Calculated properties

G0W0 with spin-orbit coupling gives SrBiO₂Cl (space group Cmcm) a computed band gap of 4.96 eV. Experiment gives SrBiO2Cl (Cmcm) a band gap of 3.5 eV (powder). HSE06 gives SrAcS2F (space group P4/nmm) a computed band gap of 2.94 eV. PBE predicts that Rb₂VCl₆ (space group I4/mmm) has a computed band gap of 0.00 eV. r2SCAN gives Ba₂MnFeO₆ (space group R3̄m) a computed band gap of 0.83 eV. HSE06 gives YP (space group F4̄3m) a computed band gap of 2.37 eV. When YP (Fm-3m) is measured, the band gap is 1.0 eV. HSE06 gives BaInSe₂Br (space group C222₁) a computed band gap of 2.39 eV. HSE06 gives TeO3 (space group Cmcm) a computed band gap of 2.79 eV. Experimentally, TeO3 (VF3-type rhombohedral (phase I, beta-TeO3), R-3c) has a band gap of 3.25 eV (powder). r2SCAN+rVV10 predicts that Mo3Te3Se (space group R-3) has a computed band gap of 0.00 eV. HSE06 predicts that CoBO₃ (space group R3̄c) has a computed band gap of 3.27 eV. PBE predicts that SrMn₂Si₂ (space group I4/mmm) has a computed band gap of 0.00 eV. r2SCAN gives MnGa₂ (space group I4/mmm) a computed band gap of 0.00 eV. PBE predicts that sudburyite (PdSb) (space group P6₃/mmc) has a computed band gap of 0.00 eV. In the lab, it shows a band gap of 0 eV (B8_1, a metal, no gap). HSE06 predicts that chalcopyrite InGaP₂ has a computed band gap of 2.04 eV. In the lab, Ga0.5In0.5P (alloy, F-43m) shows a band gap of 1.85 eV (direct). HSE06 gives In₂Te₃ (space group Imm2) a computed band gap of 0.93 eV. As measured, In2Te3 (α, F-43m) has a band gap of 1.1 eV (298 K). HSE06 gives Cs₃InSn₄ (space group Cmcm) a computed band gap of 1.15 eV. HSE06 gives LaLuO₂F₂ (space group P2/c) a computed band gap of 6.35 eV. HSE06 gives CdAs2O6 (space group P-31m) a computed band gap of 4.20 eV. r2SCAN gives BaNiC2 (space group P4/mmm) a computed band gap of 0.00 eV. r2SCAN+rVV10 gives Ra₂AgFeS₄ (space group P2₁/m) a computed band gap of 1.17 eV. r2SCAN predicts that NbW₈Mn (space group R3m) (spin polarisation off) has a computed band gap of 0.00 eV. r2SCANh predicts that MgCd₂WO₆ (space group C2/m) has a computed band gap of 3.59 eV. r2SCAN gives Li5MoAs3 (space group C2/m) a computed band gap of 0.00 eV. PBE predicts that Ba3ClF5 (space group P21/m) has a computed band gap of 6.09 eV. PBE predicts that KInBi₂ (space group Imm2) has a computed band gap of 0.00 eV. r2SCAN predicts that YCuGa (space group Pnma) has a computed band gap of 0.00 eV. r2SCAN gives KBi₂ (space group Fd3̄m) a computed band gap of 0.00 eV. Experiment gives it a band gap of 0 eV (a metal, no gap). HSE06 predicts that SiPN₃ (space group Cc) has a computed band gap of 5.82 eV. PBE predicts that Li₆BeSi₂ (space group P3m1) has a computed band gap of 0.00 eV. an optimally tuned hybrid with spin-orbit coupling gives GaPO4 (space group I-4) a computed band gap of 9.28 eV. In the lab, GaPO4 (P3121) shows a band gap of 7.1 eV. r2SCAN predicts that Yb₂CuAgSb₂ (space group P3m1) (spin polarisation off) has a computed band gap of 0.00 eV. r2SCAN+rVV10 gives SnO(OH)₂ (space group P1) a computed band gap of 3.33 eV. HSE06 gives CaCu₂S₂ (space group P3̄m1) a computed band gap of 2.42 eV.